First-principles data

formula  space group  case  functional  remark  result  experiment
WTi2  I4/mmm  -  EAM (force field)  -  lowest q = 0 optical phonon frequency ν_opt (minus sign if imaginary) 180.7 1/cm  -
KRb2Cl3  P-3m1  in the Rb2KBr3 lattice  DD-RSH-CAM  -  theoretical direct band gap 8.482 eV  -
Rh3CuAl4  P4/mmm  -  HSE06 hybrid DFT  without LO-TO splitting  highest phonon wavenumber at q = 0 (without LO–TO splitting) 410 1/cm  -
Ni2ZnCa2  Immm  biaxial ε_∥ = +0.8%, (100) plane  HSE06 hybrid DFT  without LO-TO splitting  highest phonon wavenumber at q = 0 (without LO–TO splitting) 207 1/cm  -
AgAuZr2  P4/mmm  in the Zr2AuZn lattice  DFT (PBEsol)  -  near-Fermi-level density of states (DOS, window half-width ≈ 0.2 eV) 1.063 states/eV per atom; ⟨v_F⟩ 4.370 10⁵ m/s; unscreened plasma energy averaged over polarisation directions 6.768 eV; intraband plasma energy for polarisation parallel to the basal plane 7.133 eV; Drude ħω_p (c-axis component) 5.972 eV; (ρλ)_avg over directions 6.040 10⁻¹⁶ Ω m²  -
GaRhS  Pmn2_1  -  DD-RSH-CAM  -  theoretical band gap 0.50 eV  -
MgZnSe2  R3m  -  SOGGA11-X  -  theoretical band gap 4.57 eV  -
CsPbGaCl6  P312  -  DFT (PBEsol)  -  theoretical band gap 3.30 eV  -
Cu2TiGe  P4/mmm  -  HSE06 hybrid DFT  -  compression modulus 130 GPa  -
MgGeN2  R3m  -0.5% uniaxial strain along [0001]  PET-MAD-S 1.6 (machine-learned potential)  without LO-TO splitting  highest phonon wavenumber at q = 0 (without LO–TO splitting) 859 1/cm  -
rhombohedral Bi2Te3  R-3m  -3% uniaxial strain along [11-20]  r²SCAN+rVV10  -  energy difference ΔE with respect to the unstrained lattice 5.267 meV atom⁻¹; σ_uniaxial (tensile > 0) -1.628 GPa  -
WAlO4  C2/m  -2% biaxial strain in the (001) plane  PET-OMAD-S+D3(BJ) (machine-learned potential)  -  volume 9.6 A^3/atom  unstrained WAlO4 (C2/m): volume 9.78 Å³/atom (diffraction)